Calculated properties

Task: estimate the PBEsol result for orthorhombic NaFeF3 (Cmcm, orthorhombic) (spin-unpolarized).
Answer: lattice parameter b 9.745 Å, lattice parameter c 7.165 Å, ρ 4.308 g/cm3 and average distance from each atom to its closest neighbor 2.011 Å
As measured, NaFeF3 (Cmcm) has a = 3.138, b = 10.209, c = 7.459 Å (300 K, diffraction, on the paper's own axes).

Task: estimate the PBEsol result for an atomically thin sheet of ZrMoSe4 (+0.5% in-plane uniaxial strain perpendicular to the shortest lattice vector).
Answer: lattice parameter b 6.037 Å

Q: What does PBE give for Cs2BiVO4 (C2) (remark: doubtful)?
A: The lattice parameter b is 10.06 Å.

Task: estimate the PBE+D3(BJ) result for monoclinic Bi2Sc2Se3Te3 (Cm, monoclinic) (6 GPa).
Answer: lattice parameter b 3.772 Å, lattice parameter c 8.949 Å, ρ 7.847 g/cm3, average distance from each atom to its closest neighbor 2.794 Å and volume change -16.37 %

Q: What does PBEsol give for BaTiO3 (Pm) (+0.5% biaxial strain in the (001) plane)?
A: The lattice parameter b is 3.988 Å and the ρ is 6.022 g/cm3.
Measurements on unstrained BaTiO3 (P4mm) find a density of 5800 kg/m³, or 5.8 g/cm³ (literature input to plate model).

Q: What does rev-vdW-DF2 give for monoclinic SnGe3Se4 (Pm, monoclinic) (+2% strain applied along the [100] axis)?
A: The lattice parameter b is 3.926 Å, the lattice parameter c is 11.14 Å, the ρ is 5.475 g/cm3, the longest Sn–X distance (X = first-shell neighbor) is 2.808 Å and the mean transverse strain ε_trans is -0.586 %.

Task: estimate the PBEsol result for BaSrTi2O6 (Pm) (+1.5% uniaxial strain along [010]).
Answer: lattice parameter b 7.981 Å and ρ 5.596 g/cm3

Task: estimate the PBEsol result for AuCuSn8 (C222) (-2% uniaxial strain along [100]) (remark: doubtful: the k-mesh, or the interpolation on it, may be too coarse).
Answer: lattice parameter b 11.82 Å, lattice parameter c 6.434 Å, ρ 8.375 g/cm3, average distance from each atom to its closest neighbor 2.771 Å, minimum first-shell distance around Au 2.859 Å and longest Au–X distance (X = first-shell neighbor) 2.873 Å

Task: estimate the PBE+D3(BJ) result for monoclinic CuGaBr4 (C2/m, monoclinic) (+1% strain applied along the [010] axis).
Answer: lattice parameter b 3.791 Å, lattice parameter c 6.457 Å, ρ 5.049 g/cm3, average distance from each atom to its closest neighbor 2.551 Å, minimum first-shell distance around Cu 2.619 Å and longest Cu–X distance (X = first-shell neighbor) 2.658 Å

Q: What does PBE give for orthorhombic GeSiO4 (Fmmm, orthorhombic) (6 GPa)?
A: The lattice parameter b is 12.71 Å, the lattice parameter c is 13.29 Å and the ρ is 2.383 g/cm3.

Task: estimate the r2SCAN result for a sheet of ScTeCl (+2% uniaxial strain along a shortest lattice vector) (remark: doubtful).
Answer: lattice parameter b 6.113 Å

Task: estimate the r2SCAN result for beta-Mn2V2O7 (ε_biax = +2% in the (100) plane).
Answer: lattice parameter b 8.895 Å, lattice parameter c 5.110 Å, ρ 3.863 g/cm3, average distance from each atom to its closest neighbor 1.804 Å and minimum first-shell distance around Mn 2.068 Å
Experimentally, Mn2V2O7 (C2/m) has a = 6.71, b = 8.726, c = 4.97 Å (on the paper's own axes). Experimentally, unstrained Mn2V2O7 (thortveitite type, C2/m) has a density of 3.8 g/cm³ (X-ray).

Q: What does PBE give for monoclinic InAu7O4 (C2/m, monoclinic) (ε_biax = +1% in the (100) plane)?
A: The lattice parameter b is 6.672 Å, the lattice parameter c is 10.06 Å, the ρ is 11.00 g/cm3 and the strain component in the direction normal to (100) is -1.708 %.

Q: What does PBE+D3(BJ) give for orthorhombic SO2 (Pmc2_1, orthorhombic) (remark: doubtful)?
A: The lattice parameter b is 4.601 Å.

Task: estimate the PBEsol result for CsAuO (Cmcm) (remark: doubtful).
Answer: lattice parameter b 10.57 Å

Task: estimate the LDA result for monoclinic TaNbO5 (Pm, monoclinic) (+2% strain applied along the [001] axis) (remark: doubtful).
Answer: lattice parameter b 3.802 Å, average distance from each atom to its closest neighbor 1.891 Å and minimum first-shell distance around O 1.837 Å

Q: What does rev-vdW-DF2 give for a sheet of Ge4SSeTe2 (remark: doubtful)?
A: The lattice parameter b is 4.422 Å.

Q: What does PBE give for an atomically thin sheet of AuCl (remark: doubtful)?
A: The lattice parameter b is 6.206 Å, the average distance from each atom to its closest neighbor is 2.365 Å, the out-of-plane distance between the outermost atoms is 3.599 Å, the minimum first-shell distance around Cl is 2.365 Å and the longest Cl–X distance (X = first-shell neighbor) is 2.365 Å.

Q: What does r2SCAN give for Li2Ga (Cmcm) (remark: doubtful)?
A: The lattice parameter b is 9.337 Å, the average distance from each atom to its closest neighbor is 2.624 Å and the minimum first-shell distance around Li is 2.637 Å.
In the lab, Li2Ga (Cmcm) shows a = 4.562, b = 9.542, c = 4.364 Å (diffraction, on the paper's own axes).

Task: estimate the PBE result for Ge2STe (Cm) (-1.2% uniaxial strain along [100]).
Answer: lattice parameter b 4.039 Å, lattice parameter c 6.912 Å, ρ 5.146 g/cm3, average distance from each atom to its closest neighbor 2.602 Å, minimum first-shell distance around Ge 2.498 Å and mean transverse strain ε_trans 0.191 %

Q: What does PBEsol give for CdCO (I212121) (+3% biaxial strain in the (001) plane) (remark: doubtful)?
A: The lattice parameter b is 6.626 Å.

Q: What does r2SCAN give for α-Bi2O3 (P2_1/c, monoclinic) (remark: doubtful)?
A: The lattice parameter b is 8.179 Å.
In the lab, it shows a = 5.849, b = 8.166, c = 7.51 Å (monoclinic alpha, P21/c setting, on the paper's own axes).

Q: What does PBE give for monoclinic TeSe5 (C2, monoclinic) (remark: doubtful)?
A: The lattice parameter b is 4.376 Å.

Q: What does PBE give for orthorhombic Cd3CTe (Pmmm, orthorhombic) (1 GPa) (remark: doubtful)?
A: The lattice parameter b is 4.349 Å, the minimum first-shell distance around C is 2.175 Å and the longest C–X distance (X = first-shell neighbor) is 2.175 Å.